{"compound": "Na4P3Br3", "space_group": "#44", "method": "HSE06@PBE", "computed band-gap energy [eV]": 2.4}
{"compound": "Sn2Ge2SeS2Te", "space_group": "Pm", "method": "GW (G0W0@PBE)", "computed band-gap energy [eV]": 0.6}
{"compound": "Cu3Se2", "space_group": "#35", "system": "-1.2% (001) biaxial strain", "method": "SCAN", "computed band-gap energy [eV]": 0.0}
{"compound": "ordered Sn0.5Ge0.5Se", "system": "atomically thin sheet, in-plane εxx = εyy = +1.2%", "method": "LAK", "remark": "doubtful: the k-points may have missed a band edge, or a crossing of bands", "computed band-gap energy [eV]": 1.6}
{"compound": "YSc2N3", "space_group": "C2/m", "system": "C2/m order with 50% unlike pairs", "method": "HSE06", "computed band-gap energy [eV]": 1.0}
{"compound": "Mo12Pt2AgAl", "space_group": "#10", "system": "-3% (010) biaxial strain", "method": "SCAN", "computed band-gap energy [eV]": 0.0}
{"compound": "SnBiSbS4", "system": "atomically thin sheet", "method": "HSE06@PBE", "computed band-gap energy [eV]": 1.0}
{"compound": "Pb6S5Se", "space_group": "#164", "system": "-2.4% (0001) biaxial strain", "method": "PBE", "remark": "doubtful: the gap is so narrow that the bands may be crossed or inverted", "computed band-gap energy [eV]": 0.1}
{"compound": "cesium palladium(IV) bromide (Cs2PdBr6)", "space_group": "#225", "system": "keeping the Cs2PdI6 lattice", "method": "HSEsol", "computed band-gap energy [eV]": 1.9, "observed": "unstrained Cs2PdBr6 (Fm-3m): band gap 1.6 eV (indirect)"}
{"compound": "KBe2BO3F2", "space_group": "#155", "system": "external pressure of 5 GPa", "method": "HSE06@PBE", "computed band-gap energy [eV]": 9.3, "observed": "KBe2BO3F2 (R32) at ambient pressure: optical gap 8.43 eV (UV absorption edge)"}
{"compound": "ordered In0.5Al0.5N", "space_group": "#156", "system": "-1% (11-20) biaxial strain", "method": "HSE06@PBE", "computed band-gap energy [eV]": 2.1, "observed": "In0.5Al0.5N (alloy, wurtzite, P63mc): optical gap 2.56 eV (film, sputtered on sapphire, degenerate n-type 10^20-10^21 cm-3, Burstein-Moss shifted)"}
{"compound": "Mo4Se7Te", "space_group": "Pm", "system": "+4.5% biaxial strain in the (001) plane", "method": "HSEsol", "computed band-gap energy [eV]": 0.6}
{"compound": "HfVB2", "space_group": "#31", "system": "+0.75% shear deformation between [001] and [010]", "method": "LDA", "computed band-gap energy [eV]": 0.0}
{"compound": "Na2TaNbO6", "space_group": "#146", "method": "HSE06", "computed band-gap energy [eV]": 4.1}
{"compound": "ScGe2SbS5", "system": "sheet, +2% biaxial strain in its plane", "method": "HSE06", "computed band-gap energy [eV]": 1.2}
{"compound": "YGaAlN3", "space_group": "#8", "system": "+0.75% axial strain in the [001] direction", "method": "LDA", "computed band-gap energy [eV]": 2.4}